Computed values

| Crystal | Symmetry | System | Theory | Remark | Result | observed |
|---|---|---|---|---|---|---|
| NaCaCuSi (sodium calcium copper silicide) | Pmn21 | V_Cu⁰, Cu-rich limit | r²SCAN | - | ΔEf 0.96 eV | - |
| TlTaF8 | P-1 | - | r²SCAN+rVV10 | - | volume 17.0 Å³/atom | - |
| BeS | R3m | (10-11) surface | r²SCAN | - | surface energy σ 0.78 J/m^2 | - |
| Ca2MgTiO5 | Ima2 | - | SCAN | - | volume 12.4 Å³/atom | - |
| alpha-BrHfN | - | - | rev-vdW-DF2 | - | volume 21.2 Å³/atom | volume = 21.12 Å³/atom (diffraction) |
| Ag10GaAl5F28 (silver gallium aluminum fluoride) | P4/m | - | r²SCAN+rVV10 | - | total magnetic moment per atom 0.00 μB per atom | - |
| orthorhombic perovskite CdHfO3 | - | - | r²SCAN | - | G 86 GPa; E-modulus 223 GPa | - |
| Ca3O6Te | P-31c | - | r²SCAN | - | ρ 3.98 g/cm³; ΔE vs. competing phases 26 meV per atom; atomization energy per atom 5.15 eV per atom | - |
| Ge3O12Sn5 | R-3 | - | HSE | - | theoretical direct band gap 3.82 eV; bandgap calculated with spin–orbit coupling (SOC) 3.36 eV | - |
| Ti3C (titanium carbide) | P-3m1 | - | GGA-PBEsol | - | K0 142 GPa | - |
| B9C2N9 | Pm | - | HSE | - | theoretical Eg 2.70 eV | - |
| CoNi3Pt2 | P-3m1 | - | r²SCAN | - | theoretical Eg 0.00 eV | - |
| RbF (rubidium fluoride) | P63/mmc | - | r²SCAN | - | volume 22.4 Å³/atom | RbF (Fm-3m): volume = 22.43 Å³/atom (diffraction) |
| Ge2KN3 | Cmc21 | - | r²SCANh | - | E_f -0.27 eV per atom | - |
| Ba2HfSe4 | Cmce | - | r²SCAN+rVV10 | - | volume 30.8 Å³/atom | - |
| HfO32SiW7Y7 | P1 | - | r²SCAN+U | the magnetic order is undecided | max. atomic moment 0.45 Bohr magnetons; net magnetization 0.14 T; E(lowest non-FM order) − E(FM) 0.0 meV per magnetic atom | - |
| La4PdGa12 intermetallic | Im-3m | (100) surface plane | r²SCAN | - | surface energy σ 0.94 J/m^2 | - |
| BaLaOs2SSnZr3 | P4/nmm | - | r²SCAN | - | ρ 7.92 g/cm³; ΔE vs. competing phases 18 meV per atom; atomization energy per atom 6.08 eV per atom; density of states at the Fermi energy 0.29 per eV per atom | - |
| CO2 | Cmce | - | r²SCAN+rVV10 | - | G 6 GPa; E-modulus 15 GPa | CO2 (solid, Pa-3): Young's modulus = 13.12 GPa (80 K) |
| AgAl2F7 (silver aluminum fluoride) | Imma | (101) surface plane | r²SCAN | - | surface energy σ 0.67 J/m^2 | - |
| Mg5Zn3O8 (magnesium zinc oxide) | P4/mmm | - | r²SCAN | - | G 109 GPa; E-modulus 272 GPa | - |
| AuGaTe2 | I-42d | - | HSE | without spin-orbit coupling | theoretical Eg 0.25 eV | - |
| NiHg2S | R3m | - | r²SCAN | - | E_f -0.11 eV per atom | - |
| YGe3 | Cmcm | - | r²SCAN | - | E_f -0.47 eV per atom | - |
| CuGeLu3S7 | P63 | - | derived from HSE06, and from the study of doping limits (r²SCAN, against HSE06's band edges) | - | energy span from the hole-doping limit to the electron-doping limit 1.02 eV | - |
| Hf5Ti2N8 (hafnium titanium nitride) | C2/m | - | r²SCAN | - | E_f -1.92 eV per atom | - |
| Mg6Ti9N16 (magnesium titanium nitride) | P2 | - | HSE | - | theoretical direct band gap 0.81 eV; ρ 4.38 g/cm³; ΔE vs. competing phases 72 meV per atom | - |
| Zr | C2221 | - | r²SCAN | - | total magnetic moment per atom 0.00 μB per atom | - |
| PbYO2 (lead yttrium oxide) | R-3m | - | r²SCAN | - | theoretical Eg 0.00 eV | - |
| GaIrPdSnTe2 | P21/c | - | r²SCAN+rVV10 | - | volume 21.7 Å³/atom | - |
| BiCLa3 | Pnma | face: (0 1 1) | r²SCAN | - | weighted surface energy γ̄ (Wulff shape) 0.72 J/m^2; Wulff area fraction of the main facet family 23 %; flatness of the minimum-surface-energy crystal shape 1.06; elongation of the equilibrium crystal shape 1.03; equilibrium crystal shape (ECS) sphericity Ψ 0.96; energy of formation for a particle 5 nanometres in size -0.500 eV per atom | - |
| Zn15Hf16OsO48 (zinc hafnium osmium oxide) | P1 | - | r²SCAN | - | ρ 8.62 g/cm³; ΔE vs. competing phases 98 meV per atom; atomization energy per atom 6.17 eV per atom | - |